H₆MgNiSn₂ (Amm2) by rev-vdW-DF2 => mass density 4.397 g/cm3, average distance from each atom to its closest neighbor 1.637 angstrom, length of lattice vector a 5.424 angstrom, b 3.251 angstrom, cell length c 13.98 angstrom, average nearest-neighbor distance at the 4-coordinate Ni site 1.665 angstrom
In2Al3NP4 (R3m), at 4 GPa by LDA => volume 19.0 Å3/atom
NiRu (R3̄m), under biaxial strain of +1.5% in the (0001) plane, other dimensions fixed by PBE => density of states within about 0.2 eV of the Fermi energy 1.448 states/eV per atom, average electron speed at the Fermi level 3.475 10⁵ m/s, strain energy 10.22 meV/atom, mean in-plane stress σ∥ (positive = tensile) 8.676 GPa
ilmenite potassium metaantimonate by r²SCAN => length of lattice vector a 5.396 angstrom, cell length c 18.31 angstrom, mass density 4.506 g/cm3, average distance from each atom to its closest neighbor 2.118 angstrom [lab value: a = 5.361, c = 18.211 Å (diffraction)]